3R β-CuCNS in R3m, Sn substituting for Cu, 1 in 8; HSE06; calculated largest spacing between adjacent energy levels near the Fermi level: 2.102 eV; calculated energy gap between occupied and unoccupied states: 0.000 eV; total magnetic moment per cell: 1 μ_B [experiment: undoped CuCNS (beta, hexagonal (rhombohedral), R3m): band gap 3.6 eV (powder, UV-visible absorption)]
RbMgBO3 in P213, neutral Mg vacancy, 24-atom cell, from the pure elements; PET-OMat-S+D3(BJ) (machine-learned potential); ΔE_f: 8.22 eV
AlAuS2 in R-3m; PET-OMat-S+D3(BJ) (machine-learned potential); shear modulus (VRH average): 20.75 GPa; Hill-averaged Young's modulus: 57.72 GPa; c11: 120.3 GPa; c12: 42.23 GPa; c13: 53.67 GPa; c33: 336.7 GPa
NiI3 in R-3, ultrathin sheet, layer count 2; HSE06+D3(BJ); net magnetization: 0.25 Bohr magnetons per atom